Simulation summary

| Crystal | Space group | Case | expt. | Functional | Volume [Å³/atom] |
|---|---|---|---|---|---|
| hexagonal BaAgAs (barium silver arsenide) | P63/mmc | -0.75% uniaxial strain parallel to [0001] | unstrained BaAgAs (P63/mmc): volume 27.32 Å³/atom (diffraction) | DFT-PBE | 28.4 |
| orthorhombic Ti-W compound Ti2W5 | Fmmm | -0.75% uniaxial strain parallel to [001] | - | DFT-PBEsol | 15.6 |
| cubic ordered Mg0.75Zn0.25Te | P-43m | - | - | DFT-PBEsol | 31.9 |
| CuPt-ordered GaP0.5As0.5 | - | - | - | GFN1-xTB (tight binding) | 23.2 |